Computed values

PBEsol run on B1 lanthanum antimonide, -2% biaxial strain in the (001) plane (remark: doubtful) finished: room-temperature resistivity = 33.5 micro-ohm cm
PBEsol run on Lu [P63/mmc] finished: density of states within about 0.2 eV of the Fermi energy = 1.634 states/eV per atom, average electron speed at the Fermi level = 3.053 10⁵ m/s, GH = 35.67 GPa, aggregate Young's modulus Y (VRH) = 86.45 GPa, C11 = 99.46 GPa, C12 = 29.33 GPa; vs lab value: shear modulus 27.1 GPa (hcp, 300 K), Young's modulus 68.6 GPa, C11 86.2 GPa (295 K, measured values compiled by Hearmon), C12 32 GPa (hcp, single crystal, 300 K, adiabatic)
PBE+D3(BJ) run on tetragonal NaAgCl₂ [P4/mmm, #123] finished: enthalpy of mixing ΔH_mix from the Fm3̄m end members AgCl and NaCl = 0.698 meV per atom
PBE+D3(BJ) run on rock-salt magnesium sulphide [Fm3̄m, #225], +2% biaxial strain in the (001) plane, other dimensions held finished: energy difference ΔE with respect to the unstrained lattice = 8.423 meV per atom, direction-averaged in-plane stress σip (positive for tension) = 3.540 GPa
PBEsol run on tetragonal bismuth oxyselenide (Bi₂O₂Se) [I4/mmm, #139], +1.5% biaxial strain in the (001) plane finished: minimum optical phonon frequency ω_min at the Γ point (imaginary modes negative) = 28.81 cm⁻¹, average lattice thermal conductivity at room temperature = 1.613 W/m-K, phonon thermal conductivity κph in the plane normal to c at room temperature = 1.927 W/m-K, lattice thermal conductivity κL along c at room temperature = 0.985 W/m-K, direction-averaged lattice contribution to the thermal conductivity at room temperature with every element isotopically pure = 1.618 W/m-K; vs lab value: unstrained Bi2O2Se (I4/mmm): thermal conductivity 1 W/(m K) (polycrystal, 295 K, measured total); unstrained Bi2O2Se (I4/mmm): thermal conductivity 1.74 W/(m K) (single crystal, in the basal plane, 300 K, frequency-domain thermoreflectance), thermal conductivity 0.92 W/(m K) (single crystal, along c, 300 K, frequency-domain thermoreflectance)
PBEsol run on 2H-silicon carbide, +1.6% biaxial strain in the (11-20) plane, other dimensions held finished: calculated band gap Eg = 2.06 eV; vs lab value: unstrained SiC (P63mc): band gap 3.33 eV (optical)
LDA run on Nowotny–Juza lithium zinc arsenide, -1% biaxial strain in the (001) plane finished: V/N = 16.1 Å³ per atom
PET-OMAD-S (machine-learned potential) run on antifluorite magnesium germanide [Fm3̄m, #225] finished: νH = 0.207, polycrystalline P-wave velocity = 5.525 km s⁻¹, transverse sound velocity vt of the polycrystalline aggregate = 3.357 km s⁻¹, elastic-constant Debye temperature TD = 397.6 K; vs lab value: Debye temperature 492 K (single crystal, from elastic constants)